orthorhombic Ag2Sn (Cmcm) was studied in optB88-vdW, where its density of states within about 0.2 eV of the Fermi level equals 0.261 states/eV per atom.
Within HSE06, Mo3Ni (Cmmm) is found to have a density of states within about 0.2 eV of the Fermi level of 0.636 states/eV per atom and a mean Fermi velocity of 5.722 10⁵ m/s.
MoZrCrRu (P4mm) was studied in LAK, where its density of states within about 0.2 eV of the Fermi level equals 0.431 states/eV per atom and its mean Fermi velocity equals 3.649 10⁵ m/s.
Within r2SCAN, tetragonal Mg4NiCu (I422) (remark: doubtful) is found to have a density of states within about 0.2 eV of the Fermi level of 0.486 states/eV per atom.
tetragonal IrPtGe4 (P4/mmm) was studied in r2SCAN, where its density of states within about 0.2 eV of the Fermi level equals 0.223 states/eV per atom.
Al3Cu2 (I4/mmm) (at 4 GPa) was studied in PBEsol+SOC, where its density of states within about 0.2 eV of the Fermi level equals 0.338 states/eV per atom.
D019 WCo3 ((0001) in-plane biaxial strain of -1%) was studied in PBEsol, where its density of states within about 0.2 eV of the Fermi level equals 0.780 states/eV per atom, its spin polarisation near the Fermi level equals 0.03 %, its largest spin moment on one atom equals 0.289 μB, its energy relative to the unstrained cell equals 4.666 meV/atom and its mean in-plane stress, positive in tension equals -6.787 GPa.
Within MS2, tetragonal VMo3 (P4/mmm) is found to have a density of states within about 0.2 eV of the Fermi level of 0.491 states/eV per atom and a mean Fermi velocity of 6.825 10⁵ m/s.
Within r2SCAN+SOC, hexagonal Y3AgAl3Si2 (P-62m) (remark: doubtful) is found to have a density of states within about 0.2 eV of the Fermi level of 0.468 states/eV per atom.
Within PBEsol+D3(BJ), tetragonal In (I4/mmm) (-1% [001] uniaxial strain) is found to have a density of states within about 0.2 eV of the Fermi level of 0.425 states/eV per atom, a mean Fermi velocity of 15.59 10⁵ m/s, a Drude plasma energy (mean over directions) of 11.16 eV, a Drude plasma energy (in the basal plane) of 11.00 eV, a Drude plasma energy (along c) of 11.46 eV and a resistivity times mean free path, ρλ (mean over directions) of 6.471 10⁻¹⁶ Ω m². When unstrained In (I4/mmm) is measured, the plasma energy is 10.9 eV (unrestricted Drude plus two-Lorentz fit).
orthorhombic HfGe2 (Fddd) (constrained to the TiGe2 lattice) was studied in HSE06, where its density of states within about 0.2 eV of the Fermi level equals 0.226 states/eV per atom.
Within r2SCAN-L, CaAu2In (Fm-3m) is found to have a density of states within about 0.2 eV of the Fermi level of 0.383 states/eV per atom and a mean Fermi velocity of 9.358 10⁵ m/s.
Within optB88-vdW, 1T-SiTe2 (-1% [11-20] uniaxial strain) is found to have a density of states within about 0.2 eV of the Fermi level of 0.476 states/eV per atom, a mean Fermi velocity of 4.736 10⁵ m/s, an energy relative to the unstrained cell of 0.337 meV/atom and a uniaxial stress, positive in tension of -0.423 GPa.
B2 RuAl (Pm-3m) was studied in PBEsol, where its density of states within about 0.2 eV of the Fermi level equals 0.780 states/eV per atom, its mean Fermi velocity equals 5.672 10⁵ m/s, its shear modulus (Hill average) equals 115.6 GPa, its Young's modulus (Hill average) equals 295.4 GPa, its elastic constant C11 equals 340.9 GPa and its elastic constant C12 equals 161.4 GPa. In the lab, it shows a shear modulus of 106 GPa (polycrystal, experimental column of Table 8) and a Young's modulus of 271 GPa (polycrystal, experimental column of Table 8).
tetragonal La4SnSe3 (I4/mmm) (+1.6% [100] uniaxial strain) was studied in r2SCAN, where its density of states within about 0.2 eV of the Fermi level equals 0.445 states/eV per atom, its energy relative to the unstrained cell equals 3.448 meV/atom and its uniaxial stress, positive in tension equals 2.175 GPa.
trigonal Mg6Au2Pd (P-3m1) was studied in LDA, where its density of states within about 0.2 eV of the Fermi level equals 0.304 states/eV per atom.
Within HSE06, Ta2ZnC (R3m) is found to have a density of states within about 0.2 eV of the Fermi level of 0.277 states/eV per atom and a mean Fermi velocity of 3.912 10⁵ m/s.
YNb2Ge2 (I4/mmm) was studied in rSCAN, where its density of states within about 0.2 eV of the Fermi level equals 0.282 states/eV per atom.
Within r2SCAN+D3(BJ), trigonal Hf2ZrSeTe5 (P3m1) (pressure: 8 GPa) is found to have a density of states within about 0.2 eV of the Fermi level of 0.253 states/eV per atom.
Within r2SCAN, tetragonal W2AlSb3 (P-4m2) is found to have a density of states within about 0.2 eV of the Fermi level of 0.754 states/eV per atom, a Drude plasma energy (mean over directions) of 2.988 eV, a Drude plasma energy (in the basal plane) of 3.207 eV, a Drude plasma energy (along c) of 2.493 eV, a resistivity times mean free path, ρλ (mean over directions) of 18.48 10⁻¹⁶ Ω m² and a resistivity times mean free path, ρλ (in the basal plane) of 15.08 10⁻¹⁶ Ω m².
tetragonal RuCu3 (I4/mmm) was studied in r2SCAN, where its density of states within about 0.2 eV of the Fermi level equals 1.131 states/eV per atom, its mean Fermi velocity equals 1.685 10⁵ m/s, its Drude plasma energy (mean over directions) equals 3.097 eV, its Drude plasma energy (in the basal plane) equals 2.894 eV, its Drude plasma energy (along c) equals 3.467 eV and its resistivity times mean free path, ρλ (mean over directions) equals 11.29 10⁻¹⁶ Ω m².
Within HSE06+D3(BJ), trigonal Ti3S2Se4 (P3m1) ((0001) in-plane biaxial strain of +1%) is found to have a density of states within about 0.2 eV of the Fermi level of 0.107 states/eV per atom, an energy relative to the unstrained cell of 2.085 meV/atom and a mean in-plane stress, positive in tension of 1.708 GPa.
Within HSE06, tetragonal CaHfIr2Al (I-4m2) is found to have a density of states within about 0.2 eV of the Fermi level of 0.372 states/eV per atom.
tetragonal LaRh2Si2N (I4/mmm) was studied in r2SCAN+D3(BJ), where its density of states within about 0.2 eV of the Fermi level equals 0.333 states/eV per atom.
Lu3AlC (Pm-3m) (on the lattice of Y3AlC) was studied in r2SCAN, where its density of states within about 0.2 eV of the Fermi level equals 0.123 states/eV per atom.
Within r2SCAN, monoclinic NaO3 (P21) (uniaxial strain ∥ [001]: +1%, transverse dimensions constant) is found to have a density of states within about 0.2 eV of the Fermi level of 1.152 states/eV per atom, an energy relative to the unstrained cell of 0.204 meV/atom and a uniaxial stress, positive in tension of 0.432 GPa.
tetragonal LaNi5Al2 (I4/mmm) was studied in LDA, where its density of states within about 0.2 eV of the Fermi level equals 0.420 states/eV per atom.
Within HSE06, tetragonal WRh2Cu (I4/mmm) is found to have a density of states within about 0.2 eV of the Fermi level of 0.351 states/eV per atom and a mean Fermi velocity of 6.977 10⁵ m/s.
monoclinic Ca2N2S (C2/c) was studied in TASK, where its density of states within about 0.2 eV of the Fermi level equals 0.463 states/eV per atom.
Within r2SCAN, SrAl (P63/mmc) (remark: doubtful) is found to have a density of states within about 0.2 eV of the Fermi level of 0.420 states/eV per atom.
Within revTPSS, Hf2PtAu (Cmmm) is found to have a density of states within about 0.2 eV of the Fermi level of 0.889 states/eV per atom and a mean Fermi velocity of 4.571 10⁵ m/s.
PtAl7 (P-1) was studied in HSE06, where its density of states within about 0.2 eV of the Fermi level equals 0.282 states/eV per atom.